DFT results

* 3R-copper(I) chromite: BEEF-vdW computed band gap 1.5 eV [experiment: band gap 3.2 eV]
* tetragonal palladium monoselenide in P4<sub>2</sub>/mbc, no. 135, structure relaxed at the r²SCAN level: r²SCANh computed band gap 0.8 eV [experiment: PdSe (P42/m): band gap 0.2 eV (thermal gap)]
* α-MnS in Fm-3m: PBE computed band gap 0.7 eV
* CsGeI3 in R3m: SCAN computed band gap 0.5 eV [experiment: band gap 1.6 eV]
* cubic ZnCr<sub>2</sub>Se<sub>4</sub> in Fd-3m, no. 227: HSE06+D3 (remark: D3 may have made this false) computed band gap 1.0 eV [experiment: optical gap 1.28 eV (spinel, absorption edge)]
* orthorhombic bismuth tetrathiophosphate in Ibca, no. 73: HSE06 computed band gap 2.5 eV
* triclinic Na<sub>2</sub>Be<sub>4</sub>(B<sub>2</sub>O<sub>5</sub>)(BO<sub>3</sub>)<sub>2</sub> in P1, no. 1: B3LYP computed band gap 7.1 eV
* scheelite-type lead tungsten oxide in I4<sub>1</sub>/a, no. 88, structure relaxed at the r²SCAN level: DD-r²SCANH with spin-orbit coupling computed band gap 4.9 eV [experiment: band gap 3.9 eV (scheelite)]
* BaNd2CuO5 in P4/mbm: revPBE+D3 (remark: 4f levels left out) computed band gap 0.9 eV
* cubic perovskite caesium calcium chloride in Pm-3m, no. 221: LDA computed band gap 5.3 eV
* delta-molybdenum mononitride in P6<sub>3</sub>mc, no. 186: r²SCANh computed band gap 0.0 eV [experiment: band gap 0 eV (a metal, no gap)]
* rocksalt calcium monotelluride: PBEsol computed band gap 1.4 eV [experiment: optical gap 4.1 eV]